{"formula": "MnFePd6", "sg": "P4/mmm", "case": "on the lattice of MnFeNi6", "xc": "PBE", "net magnetic moment [μB/atom]": 1.0}
{"formula": "tetragonal MgF₂", "measured": "volume = 10.73 Å³/atom (diffraction)", "xc": "PBE+D3", "volume [Å³/atom]": 11}
{"formula": "wurtzite HgTe", "sg": "P63mc", "case": "-1.5% biaxial strain in the (11-20) plane", "xc": "LDA", "strain normal to the (11-20) plane [%]": 1.703}
{"formula": "MgZnO2", "sg": "Pmn21", "case": "-1% uniaxial strain along [010]", "xc": "revPBE+D3", "volume [Å³/atom]": 12}
{"formula": "Sr₂Si", "sg": "Fm3̄m, cubic", "case": "in the Ca₂Si lattice", "xc": "HSE06", "computed smallest direct gap [eV]": 0.470}
{"formula": "Ca₂NF", "sg": "P3̄m1, trigonal", "xc": "LAK", "volume [Å³/atom]": 16}
{"formula": "NaCuHBr2", "sg": "Pmmm", "case": "at 5 GPa", "xc": "PBE", "density of states within about 0.2 eV of the Fermi level [states/eV per atom]": 0.268}
{"formula": "Sc₆AlN₇", "sg": "Immm, orthorhombic", "xc": "SevenNet-0+D3(BJ) (machine-learned potential)", "shear modulus (Hill average) [GPa]": 117.3, "Young's modulus (Hill average) [GPa]": 298.4}
{"formula": "Ba₂CaMoO₆", "sg": "Fm3̄m, cubic", "case": "+1.5% isotropic strain within the (001) plane", "xc": "HSE06@PBE", "computed smallest direct gap [eV]": 3.895}
{"formula": "BaSrHf₂O₆", "sg": "I4̄2m, tetragonal", "xc": "MACE-MPA-0 (machine-learned potential)", "remark": "without LO-TO splitting", "highest zone-center phonon frequency [cm-1]": 769}
{"formula": "Pb2Hg2SSe3", "sg": "Pm", "xc": "r2SCAN+rVV10", "remark": "doubtful: it includes the strain energy of another functional's geometry", "formation energy [eV/atom]": -0.4}
{"formula": "fcc Co", "measured": "saturation moment per atom = 1.7 μB (fcc, approximate value)", "xc": "PBEsol", "net magnetic moment [μB/atom]": 1.6}
{"formula": "PbZrO₃", "sg": "Pnma, orthorhombic", "case": "uniaxially strained by +3% along [010]", "xc": "PBEsol", "mean electron effective mass [m_e]": 0.40}
{"formula": "CaCl₂", "sg": "Fm3̄m, cubic", "case": "(001) in-plane biaxial strain of +3%, no out-of-plane cell relaxation", "xc": "PBE+D4", "energy relative to the unstrained cell [meV/atom]": 14.39, "mean in-plane stress, positive in tension [GPa]": 2.864}
{"formula": "W₂MoN₃", "sg": "P6̄m2, hexagonal", "case": "-3% strain along the [11̄00] axis, no transverse cell relaxation", "xc": "PBEsol", "mean distance to the nearest neighbour [Å]": 2.134, "shortest distance from Mo to its first shell of neighbours [Å]": 2.180, "longest distance from Mo to its first shell of neighbours [Å]": 2.200}
{"formula": "MnPtGa", "sg": "P6₃/mmc, hexagonal", "case": "uniaxially strained by +1% along [11̄00]", "measured": "unstrained MnPtGa (P63/mmc): a = 4.328, c = 5.576 Å (diffraction)", "xc": "PBEsol", "lattice constant a [Å]": 4.321, "lattice constant c [Å]": 5.325, "density [g/cm³]": 12.43, "mean distance to the nearest neighbour [Å]": 2.542, "shortest distance from Mn to its first shell of neighbours [Å]": 2.663, "longest distance from Mn to its first shell of neighbours [Å]": 2.852}
{"formula": "corundum-type V₂O₃", "sg": "R3̄c, rhombohedral", "case": "uniaxially strained by +1.5% along [0001]", "measured": "unstrained V2O3 (R-3c): ordered moment = 1.2 μB (for V)", "xc": "PBE", "remark": "doubtful: the run may have ended in a false, metastable or unconverged electronic or spin state", "density of states within about 0.2 eV of the Fermi level [states/eV per atom]": 0.664, "spin polarisation near the Fermi level [%]": 37.82, "largest spin moment on one atom [μB]": 1.219, "energy relative to the unstrained cell [meV/atom]": 32.29, "uniaxial stress, positive in tension [GPa]": 10.57}
{"formula": "In₆PtGe₂O₉", "sg": "Fm3̄m, cubic", "case": "(001) in-plane biaxial strain of +1.5%, no out-of-plane cell relaxation", "xc": "HSE06@PBE", "computed smallest direct gap [eV]": 2.149}
{"formula": "Mn₃S₂Se", "sg": "I4̄m2, tetragonal", "case": "-1.2% isotropic strain within the (001) plane", "xc": "PET-OMat-S (machine-learned potential)", "remark": "not the ground state", "energy relative to the unstrained cell [meV/atom]": 1.055, "mean in-plane stress, positive in tension [GPa]": -0.613}
{"formula": "Al₄In₄Sb₅As₃", "sg": "P3m1, trigonal", "xc": "PBE", "formation energy [eV/atom]": -0.2}
{"formula": "monoclinic MnSb₂S₄", "case": "+0.75% isotropic strain within the (001) plane", "xc": "r2SCAN+rVV10", "net magnetic moment [μB/atom]": 0.7}
{"formula": "In₂Ga₂SSe₃", "sg": "P3m1, trigonal", "case": "+2% isotropic strain within the (0001) plane", "xc": "SCAN", "hole mass (harmonic mean over directions) [m_e]": 0.340}
{"formula": "cubic fluorite SnO₂", "measured": "SnO2 (P42/mnm): volume = 11.91 Å³/atom (diffraction)", "xc": "PBE", "volume [Å³/atom]": 11}
{"formula": "Ta₂VN₃", "sg": "R32, rhombohedral", "xc": "SevenNet-l3i5 (machine-learned potential)", "shear modulus (Hill average) [GPa]": 126.7, "Young's modulus (Hill average) [GPa]": 326.4, "elastic constant C11 [GPa]": 407.1, "elastic constant C12 [GPa]": 205.8, "elastic constant C13 [GPa]": 116.2, "elastic constant C33 [GPa]": 630.1}